Simulation summary

Task: estimate the PBEsol result for tetragonal RhAgCu₄ (P4/mmm, no. 123) (remark: without LO-TO splitting).
Answer: highest Γ-point phonon frequency 251 1/cm

Q: What does rSCAN give for triclinic ordered CuAlSTe₀.₅Se₀.₅ (P1, no. 1)?
A: The hole eff. mass (directional harmonic avg.) is 0.483 m0.

Task: estimate the r2SCAN result for tetragonal SrZn₂GaSi (I4mm, no. 107) (+2.4% [100] uniaxial strain).
Answer: N(E) within ~0.2 eV of E_F 0.243 states/eV per atom, strain energy E_s 3.580 meV/atom and stress along the uniaxial loading direction (positive for tension) 2.544 GPa

Task: estimate the r2SCAN result for orthorhombic SnS (Pnma, no. 62) (at 3 gigapascals).
Answer: distance from tin to the furthest atom in its first coordination sphere 2.638 angstrom and relative volume variation -8.550 %

Q: What does PBEsol give for rhombohedral K₃RbZnAs₂ (R3m, no. 160) (remark: without LO-TO splitting)?
A: The highest Γ-point phonon frequency is 323 1/cm.

Q: What does r2SCAN give for hexagonal Sc₃GaN (P6₃/mmc, no. 194)?
A: The N(E) within ~0.2 eV of E_F is 0.877 states/eV per atom.

Task: estimate the PET-OMat-S (machine-learned potential) result for orthorhombic Ti₃Co (Immm, no. 71).
Answer: B_0 123 GPa

Q: What does AM05 give for tetragonal ZrRuCu₂ (P4/mmm, no. 123)?
A: The formation energy per atom is -0.2 eV/atom.

Task: estimate the PBEsol result for D022 TiAl₃ (I4/mmm, no. 139).
Answer: B_0 112 GPa
Measurements on it find a bulk modulus of 97 GPa (ultrasonic pulse echo).

Q: What does r2SCAN+D3(BJ)-ATM give for bismuthinite (Bi2S3) (Pnma) (+0.75% biaxial strain in the (100) plane)?
A: The strain energy E_s is 0.705 meV/atom and the average of the two in-plane principal stresses (tension taken as positive) is 0.615 GPa.

Task: estimate the PBEsol result for tetragonal Y₂ZrP₃ (I4/mmm, no. 139).
Answer: N(E) within ~0.2 eV of E_F 0.260 states/eV per atom, polycrystalline shear modulus in the Voigt-Reuss-Hill approximation 72.25 GPa, VRH Young's modulus 177.3 GPa, elastic constant C11 197.3 GPa, elastic constant C12 97.34 GPa and elastic constant C13 28.11 GPa

Q: What does r2SCAN give for orthorhombic RuSi (Pnma, no. 62)?
A: The density is 7.986 g/cm3, the mean NN distance is 2.436 angstrom, the unit-cell parameter a is 5.733 angstrom, the lattice parameter b is 2.963 angstrom, the c-axis length is 6.323 angstrom and the mean Ru-site bond distance (CN = 10) is 2.641 angstrom.
Measurements on RuSi (FeSi type, P213) find a density of 8.25 g/cm³.